{"formula": "InGaNSb", "sg": "Pmn21", "case": "O substituting for N, 1 in 8", "xc": "HSE06 hybrid DFT", "remark": "doubtful: it includes the strain energy of another functional's geometry", "substitution energy [eV]": -1.95}
{"formula": "Ba3Ir4Ge16", "sg": "Fmmm", "case": "Sr_Ba defect (18-fold site), 1 in 6", "xc": "r2SCAN+rVV10", "substitution energy [eV]": 0.35}
{"formula": "MnAuO3", "sg": "P21/m", "xc": "DFT (PBEsol)", "remark": "not the ground state; without LO-TO splitting", "top optical phonon [cm⁻¹]": 698}
{"formula": "MgTiNi2Sb2", "sg": "I-42d", "case": "Te substituting for Sb, 12.5% Te", "observed": "undoped MgTiNi2Sb2 (alloy, F-43m): band gap 0.22 eV (thermal activation of electrical conductivity)", "xc": "r2SCAN+rVV10", "calculated widest gap near the Fermi level [eV]": 0.440, "calculated gap between filled and empty levels [eV]": 0.000}
{"formula": "A15 triniobium germanide", "case": "niobium-site vanadium, 1 in 24", "xc": "r2SCAN meta-GGA", "density of states within about 0.4 eV of the Fermi level [states/eV per atom]": 1.047}
{"formula": "Y2CI2", "sg": "P-3m1", "xc": "r2SCAN+D3(BJ)", "hole mass (harmonic mean over directions) [m_e]": 0.500}
{"formula": "SrCuP", "sg": "P63/mmc", "case": "Sn substituting for P, 1 in 8", "xc": "r2SCAN meta-GGA", "lattice constant a [Å]": 4.145, "lattice constant c [Å]": 8.672, "mean distance from the doped site to its 3 nearest neighbours [Å]": 2.557, "change in volume per atom [%]": 3.736}
{"formula": "CoIrIn4", "sg": "I422", "xc": "DFT (PBEsol)", "density of states within about 0.4 eV of the Fermi level [states/eV per atom]": 0.752, "energy of mixing from IrIn2 and CoIn2 in the I4/mcm structure [meV/atom]": 10.56}
{"formula": "Pd5CuAs", "sg": "P4/mmm", "xc": "PBEsol+DMFT", "largest lasting moment of a d shell in the paramagnet [μB]": 0.018, "largest instantaneous moment of a d shell [μB]": 0.693}
{"formula": "BaCu2Te2", "sg": "Pnma", "xc": "HSE06 hybrid DFT", "calculated widest gap near the Fermi level [eV]": 1.295, "calculated gap between filled and empty levels [eV]": 1.295}
{"formula": "karrooite (magnesium dititanate)", "sg": "Cmcm", "case": "Ir_Ti defect, 1 in 12", "xc": "r2SCAN+rVV10", "substitution energy [eV]": 8.87}
{"formula": "Pt5SnSb", "sg": "P4/mmm", "case": "neutral V_Sb defect, 28-atom cell", "xc": "BEEF-vdW", "remark": "doubtful: the average over energy may be far from the value at the Fermi level itself, and can even change the other way", "density of states within about 0.4 eV of the Fermi level [states/eV per atom]": 0.392}